First-principles data

Compound; Symmetry; System; observed; Method; Volume [Å³/atom]
SiGe; P6_3/mmc; -; -; GGA-PBEsol; 18.2
Cu2Ga3Al3; P-4m2; under an applied pressure of 10 GPa; -; PET-OMat-S (machine-learned potential); 14.0
Cs2HgS2O6; R-3m; -; -; MACE-MPA-0+D3(BJ) (machine-learned potential); 18.7
NbTaSiGe; Pmm2; at 16 GPa; -; GGA-PBE; 15.3
Ni2CuPb; P3m1; -; -; GGA-PBE; 14.4
LaTiAl4; P6/mmm; -; -; PET-MAD-S 1.6 (machine-learned potential); 20.4
Hg5SSe4; R3m; -; -; r²SCAN; 29.0
PtS2; P-3m1; -1.6% biaxial strain in the (0001) plane; unstrained PtS2 (P-3m1): volume = 18.26 Å³/atom (diffraction); DFT-LDA; 16.4
Nb2TiVO8; Cm; -; -; GGA-PBEsol; 12.5
HfZn3; Pm-3m; -; -; RPBE; 17.0
PtCu6; R-3m; under an applied pressure of 2.5 GPa; -; GGA-PBEsol; 11.9
Fe4PtPdNi2; Pmm2; -; -; PET-OMat-S (machine-learned potential); 12.6
Ti7C2N5; C2/m; C2/m chemical order, 52% hetero-pairs; -; GGA-PBEsol; 9.5
Ti3MoCN; Imm2; uniaxial strain ∥ [010]: +3%; -; CHGNet 0.3.0 (machine-learned potential); 12.8
Ga2SbPAs2; I-4m2; -; -; GGA-PBEsol; 24.8
GeSiO4; P321; under an applied pressure of 6 GPa; -; r²SCAN; 14.9
Pd4Ni3Ga7; R3; -; -; GGA-PBE; 14.1
PbZrO2Se; P4/mmm; -; -; PET-OMat-S (machine-learned potential); 19.3
HfZr2N3; P-3m1; -; -; GGA-PBEsol; 11.7
Zn2GaIn3O8; R-3m; -1.2% biaxial strain in the (0001) plane; -; GGA-PBEsol; 11.9
W3MoO12; Pmm2; +0.75% isotropic strain within the (001) plane; -; PET-MAD-S 1.6 (machine-learned potential); 14.1
GeSi2; C2/m; -3% isotropic strain within the (001) plane; -; GFN1-xTB (tight binding); 22.0
ferroelectric sodium nitrite; -; -1.2% isotropic strain within the (100) plane; unstrained NaNO2 (Imm2): volume = 13.92 Å³/atom (diffraction); GGA-PBEsol; 13.1
Li2MnN2; P-3m1; -; -; SevenNet-l3i5 (machine-learned potential); 8.5
cubic scandium(III) nitride; -; uniaxial strain ∥ [110]: -2.4%; unstrained ScN (Fm-3m): volume = 11.46 Å³/atom (diffraction); DFT-LDA; 10.7
YNi2Al3; P6/mmm; -1.5% isotropic strain within the (11-20) plane; -; PET-OMat-S (machine-learned potential); 15.6
BaNiSTe; Pmm2; under an applied pressure of 2 GPa; -; PET-OMat-S (machine-learned potential); 25.2
PdNiAgIn2; P3m1; -1.5% isotropic strain within the (0001) plane; -; GGA-PBEsol; 17.4
BaPbPBr; Pmm2; -; -; PBEsol+D3(BJ); 41.7
SrCa3Hg2Sn2; P-4m2; uniaxial strain ∥ [001]: +3%; -; GGA-PBE; 30.2
Cr2HfAlN4; P2/m; -; -; PET-OMat-S (machine-learned potential); 9.5
AuIn; P4/mmm; uniaxial strain ∥ [001]: +3%; -; revPBE+D3(BJ); 20.0